crystal & space group & functional & remark & result & experiment \\
\hline
WN2 & P6_3/mmc & DFT-r2SCAN & - & maximum on-site magnetic moment 0.45 Bohr magnetons; saturation magnetization 0.00 T; spin polarization ratio at the Fermi energy (absolute value) 0.00 %; ferromagnetic stabilization energy relative to the lowest competing magnetic order -23.4 meV per magnetic atom & - \\
Ba4Mn6BiSbAs6 & P4mm & DFT-r2SCAN & - & maximum on-site magnetic moment 3.96 Bohr magnetons; saturation magnetization 0.00 T; spin polarization ratio at the Fermi energy (absolute value) 0.00 %; ferromagnetic stabilization energy relative to the lowest competing magnetic order -408 meV per magnetic atom & - \\
LiMnAs & P4/nmm & r2SCAN+rVV10 & - & maximum on-site magnetic moment 3.76 Bohr magnetons; saturation magnetization 0.00 T; ferromagnetic stabilization energy relative to the lowest competing magnetic order -494 meV per magnetic atom & ordered moment 3.72 μB (tetragonal, antiferromagnetic, for Mn, 1.6 K, neutron powder diffraction) \\
FePdF6 & C2/c & r2SCAN+U & the magnetic order is undecided & maximum on-site magnetic moment 4.06 Bohr magnetons; saturation magnetization 0.00 T; ferromagnetic stabilization energy relative to the lowest competing magnetic order -30.1 meV per magnetic atom & - \\
NbCo3P2 & Amm2 & DFT-PBEsol & - & maximum on-site magnetic moment 0.92 Bohr magnetons; saturation magnetization 0.21 T; spin polarization ratio at the Fermi energy (absolute value) 18 % & - \\
Mn2HfSi2O9 & Cm & r2SCAN+U+rVV10 & - & maximum on-site magnetic moment 3.26 Bohr magnetons; saturation magnetization 0.00 T; ferromagnetic stabilization energy relative to the lowest competing magnetic order -17.2 meV per magnetic atom & - \\
Mg4V3O7 & C2/m & r2SCAN+U & - & maximum on-site magnetic moment 2.20 Bohr magnetons; saturation magnetization 0.00 T; ferromagnetic stabilization energy relative to the lowest competing magnetic order -235 meV per magnetic atom & - \\
BaMnSc2S5 & P2_1/m & DFT-r2SCAN & - & maximum on-site magnetic moment 4.06 Bohr magnetons; saturation magnetization 0.00 T; ferromagnetic stabilization energy relative to the lowest competing magnetic order -50 meV per magnetic atom & - \\
Li2BaFeAlAs2P & Pmmn & DFT-r2SCAN & - & maximum on-site magnetic moment 2.65 Bohr magnetons; saturation magnetization 0.00 T; spin polarization ratio at the Fermi energy (absolute value) 0.00 %; ferromagnetic stabilization energy relative to the lowest competing magnetic order -345 meV per magnetic atom & - \\
RbOsO4 & I4_1/amd & DFT-r2SCAN & - & maximum on-site magnetic moment 0.29 Bohr magnetons; saturation magnetization 0.00 T; ferromagnetic stabilization energy relative to the lowest competing magnetic order -6.4 meV per magnetic atom & - \\
Sr5C2Te & Imm2 & DFT-r2SCAN & - & maximum on-site magnetic moment 0.14 Bohr magnetons; saturation magnetization 0.00 T; spin polarization ratio at the Fermi energy (absolute value) 0.00 % & - \\
HfMnSiH & P4/nmm & DFT-r2SCAN & - & maximum on-site magnetic moment 2.26 Bohr magnetons; saturation magnetization 0.55 T; spin polarization ratio at the Fermi energy (absolute value) 1 %; ferromagnetic stabilization energy relative to the lowest competing magnetic order 22 meV per magnetic atom & - \\
RbAg2F4 & Fddd & DFT-r2SCAN & the magnetic order is undecided & maximum on-site magnetic moment 0.31 Bohr magnetons; saturation magnetization 0.00 T; spin polarization ratio at the Fermi energy (absolute value) 0.00 % & - \\
V6ZnSn & P4/mmm & DFT-r2SCAN & - & maximum on-site magnetic moment 1.90 Bohr magnetons; saturation magnetization 0.00 T; ferromagnetic stabilization energy relative to the lowest competing magnetic order -233 meV per magnetic atom & - \\
Mn2TeSe & P-6m2 & DFT-r2SCAN & - & maximum on-site magnetic moment 4.33 Bohr magnetons; saturation magnetization 0.00 T; ferromagnetic stabilization energy relative to the lowest competing magnetic order -167 meV per magnetic atom & - \\
InGaV2O6 & Pna2_1 & r2SCAN+U & - & maximum on-site magnetic moment 1.50 Bohr magnetons; ferromagnetic stabilization energy relative to the lowest competing magnetic order -15 meV per magnetic atom & - \\